Simulation summary

compound  space group  system  method  remark  result  observed
Ti3NbCo8  P-4m2  +1% uniaxial strain along [110]  DFT-PBEsol  -  volume 11.8 Å³/atom  -
Cs2SeBrF6  Fm-3m, #225  -  DFT-PBEsol  -  formation energy -1.97 eV/atom  -
rock-salt ScN  Fm-3m  -  B3LYP  -  calculated band gap 1.38 eV  band gap = 0.9 eV
LaIr3Ge2  P6/mmm, #191  +3% axial strain along [1-100] at fixed cross-section  MACE-MPA-0 (machine-learned potential)  -  lowest optical phonon at the zone centre (negative if imaginary) 39.84 cm⁻¹  -
ZnSiN2  R3m  -  DFT-PBE  doubtful: it includes the strain energy of another functional's geometry  formation energy -0.62 eV/atom  -
SnVSeTe3  P3m1, #156  -  rev-vdW-DF2  -  density 6.419 g/cm³; mean distance to the nearest neighbour 2.813 Å; lattice constant a 3.643 Å; lattice constant c 14.21 Å; mean distance from the Sn site to its 6 nearest neighbours 3.001 Å  -
LiCaAuAl  F-43m  -  DFT-PBEsol  -  volume 18.1 Å³/atom  -
MnFeCo3Ni3  P-4m2  -1% biaxial strain in the (001) plane  DFT-r2SCAN  -  density of states within about 0.2 eV of the Fermi level 0.578 states/eV per atom; spin polarisation near the Fermi level -45.53 %; largest spin moment on one atom 3.590 μB; energy relative to the unstrained cell 1.942 meV/atom; mean in-plane stress, positive in tension -2.903 GPa  -
KLaZr2O6  Fm-3m  -  LDA+U  -  shear modulus (Hill average) 94.68 GPa; Young's modulus (Hill average) 242.2 GPa; elastic constant C11 378.6 GPa; elastic constant C12 84.40 GPa; elastic constant C44 69.97 GPa  -
Ni2PdCuSn4  P2/m  -  DFT-PBEsol  -  formation energy -0.30 eV/atom  -
ordered Ta0.75Nb0.25S2  -  nanosheet, ε_biax = +1% in plane  PET-MAD-S 1.6 (machine-learned potential)  -  lowest optical phonon at the zone centre (negative if imaginary) 80.43 cm⁻¹  -
CsLiSO  P3m1  -  DFT-PBE  -  volume 26.1 Å³/atom  -
CaSeO4  I41/a  on the lattice of CaMoO4  PET-OMAD-S+D3(BJ) (machine-learned potential)  without LO-TO splitting  highest zone-center phonon 824 cm-1  -
CsTlTiBr6  P3m1, #156  -  DFT-r2SCAN  -  hole mass (harmonic mean over directions) 1.292 m_e  -
TiCo6Si6  P6/mmm, #191  -  DFT-PBEsol  -  formation energy -0.67 eV/atom  -
bct Si  I4/mmm  -  DFT-PBE  -  calculated smallest direct gap 0.436 eV  Si (Fd-3m): smallest direct gap = 3.4 eV (300 K)
Ga2AlP3  P3m1  -  PET-MAD-S 1.6 (machine-learned potential)  -  lowest optical phonon at the zone centre (negative if imaginary) 74.82 cm⁻¹  -
GaSc5N6  P-6m2, #187  -  PET-OMat-S (machine-learned potential)  -  lowest optical phonon at the zone centre (negative if imaginary) 123.0 cm⁻¹  -
PdNiSi2  Pmn2_1, #31  ε_[001] = +3%, uniaxial  DFT-PBE  -  density of states within about 0.2 eV of the Fermi level 0.277 states/eV per atom; energy relative to the unstrained cell 4.847 meV/atom; uniaxial stress, positive in tension 3.643 GPa  -
MnCr2CoB2  Cm, #8  -  PET-OMat-S (machine-learned potential)  without LO-TO splitting  highest zone-center phonon 603 cm-1  -
ordered LiTa0.5Nb0.5O3  P4/mmm, #123  -  DFT-PBE  -  calculated band gap 1.61 eV  -
ordered SrHf0.5Zr0.5O3  P4/mmm, #123  -  DFT-PBE  -  calculated smallest direct gap 3.744 eV  -
BiSb3Se2Te4  R3m  -  rev-vdW-DF2  -  formation energy -0.20 eV/atom  -
TiO2-II  Pbcn, #60  biaxial ε∥ = -1.5%, (001) plane  HSEsol  -  calculated band gap 4.03 eV  TiO2 (Pbcn): band gap = 3.18 eV (powder, nanostructure, valence-loss EELS and UV-VIS diffuse reflectance)
Ir2NiSi6  I4/mmm, #139  -  LAK  doubtful: it includes the strain energy of another functional's geometry  formation energy -0.40 eV/atom  -
NaMgAs  P4/nmm, #129  biaxial ε∥ = +2.4%, (001) plane  SevenNet-0+D3(BJ) (machine-learned potential)  without LO-TO splitting  highest zone-center phonon 280 cm-1  -
PbZrO3  Pm-3m, #221  at 5 GPa  DFT (LDA)  -  hole mass (harmonic mean over directions) 0.465 m_e  -
ScCu2GaO4  P-3m1  +1.6% uniaxial strain along [0001], other dimensions held  MACE-MPA-0 (machine-learned potential)  -  energy relative to the unstrained cell 3.358 meV/atom; uniaxial stress, positive in tension 5.355 GPa  -
NbW2S5Se  -  nanosheet, uniaxially strained by +3% along a shortest lattice vector, transverse dimensions unchanged  DFT-PBE  doubtful  work function 5.82 eV  -
willemite-II Si3N4  I-43d, #220  -  DFT-PBEsol  -  lowest optical phonon at the zone centre (negative if imaginary) 272.7 cm⁻¹; mean electronic relative permittivity 4.735  Si3N4 (amorphous): electronic permittivity = 3.8
SnMoSe4  P-3m1, #164  -  r2SCAN+rVV10  doubtful: it includes the strain energy of another functional's geometry  formation energy -0.33 eV/atom  -
TiPS3  C2/m, #12  -  DFT (LDA)  -  density of states within about 0.2 eV of the Fermi level 0.582 states/eV per atom  -